{"formula": "As4 Ga4 S1 Zn1", "sg": "#160", "xc": "r2SCAN", "computed E_gap [eV]": 1.04}
{"formula": "Mg1 O6 Sr2 Te1", "sg": "#87", "xc": "HSE06", "computed E_gap [eV]": 4.58}
{"formula": "N2 Th1 Zn1", "sg": "#166", "xc": "HSE06", "computed E_gap [eV]": 3.05}
{"formula": "sulvanite-type Cu3TaSe4", "experiment": "band gap = 2.36 eV (powder, optical measurement)", "xc": "r2SCAN+rVV10", "computed E_gap [eV]": 1.74}
{"formula": "Li2O", "sg": "Fm-3m", "experiment": "band gap = 8.0 eV (single crystal)", "xc": "GW (G0W0 from r2SCAN)", "computed E_gap [eV]": 8.17}
{"formula": "F1 Li3 O2", "sg": "#194", "xc": "rev-vdW-DF2", "computed E_gap [eV]": 2.67}
{"formula": "As1 O12 Sb3 Tl2", "sg": "#149", "xc": "r2SCAN+rVV10", "computed E_gap [eV]": 0.00}
{"formula": "Hf2 Ru3 Sb2", "sg": "#160", "xc": "an optimally tuned hybrid with spin-orbit coupling", "computed E_gap [eV]": 0.76}
{"formula": "La3 Si8 Th1", "sg": "#115", "xc": "r2SCAN", "computed E_gap [eV]": 0.00}
{"formula": "Al1 O4 Sb1", "sg": "#35", "xc": "HSE06", "computed E_gap [eV]": 1.35}
{"formula": "K2SnTeO6", "sg": "R3", "xc": "HSE06", "computed E_gap [eV]": 4.44}
{"formula": "MoB2Te4", "sg": "P-6m2", "xc": "HSE06", "computed E_gap [eV]": 1.35}
{"formula": "Be1 O4 Si1 Zn1", "sg": "#148", "xc": "HSE06", "computed E_gap [eV]": 5.00}
{"formula": "Ruddlesden-Popper Ba2ZrO4", "xc": "HSE06", "computed E_gap [eV]": 4.61}
{"formula": "Ga1 Hg1 In1 Te4", "sg": "#19", "xc": "HSE06 with spin-orbit coupling", "computed E_gap [eV]": 0.95}
{"formula": "B2 Be2 Sc1 Y1", "sg": "#164", "xc": "r2SCAN", "computed E_gap [eV]": 0.00}
{"formula": "Hf1 N2 Zn1", "sg": "#156", "xc": "evGW0", "computed E_gap [eV]": 3.52}
{"formula": "BaGe2Te5", "sg": "I-42m", "xc": "G0W0 with spin-orbit coupling", "computed E_gap [eV]": 1.71}
{"formula": "As1 I2 Sb1 Zn4", "sg": "#121", "xc": "HSE06", "computed E_gap [eV]": 2.17}
{"formula": "PON", "sg": "Cc", "xc": "r2SCAN", "computed E_gap [eV]": 5.77}
{"formula": "Ba1 O8 Sc2 Si2", "sg": "#148", "xc": "HSE06", "computed E_gap [eV]": 4.57}
{"formula": "ordered SnSb0.5As1.5", "sg": "#71", "xc": "LDA", "computed E_gap [eV]": 0.00}
{"formula": "B6 Be4 O12 Se1", "sg": "#217", "xc": "DD-r2SCANH with spin-orbit coupling", "computed E_gap [eV]": 10.06}
{"formula": "Sr2ErNbO6", "sg": "C2/m", "case": "no spin", "xc": "r2SCAN+rVV10", "remark": "4f levels left out", "computed E_gap [eV]": 3.79}
{"formula": "F4 Lu1 Rb1", "sg": "#63", "xc": "HSE06", "computed E_gap [eV]": 8.24}
{"formula": "In2 O5 Te1", "sg": "#2", "xc": "r2SCAN+rVV10", "computed E_gap [eV]": 2.73}
{"formula": "C2 F13 Hf4 K1 N4", "sg": "#113", "xc": "r2SCAN", "computed E_gap [eV]": 3.74}
{"formula": "ordered Ga0.75Al0.25Te0.25Se0.75", "sg": "#156", "xc": "DD-r2SCANH with spin-orbit coupling", "computed E_gap [eV]": 1.71}
{"formula": "Mo2 S2 Se4 Si1", "sg": "#164", "xc": "HSE06+D3", "computed E_gap [eV]": 0.72}
{"formula": "NH4In4IBr4", "sg": "P-4", "xc": "DD-RSH-CAM with spin-orbit coupling", "computed E_gap [eV]": 2.31}
{"formula": "PbZnF6", "sg": "R-3", "xc": "r2SCAN", "computed E_gap [eV]": 2.55}
{"formula": "SrSc4Si5O17", "sg": "P21/m", "xc": "r2SCAN0", "computed E_gap [eV]": 7.70}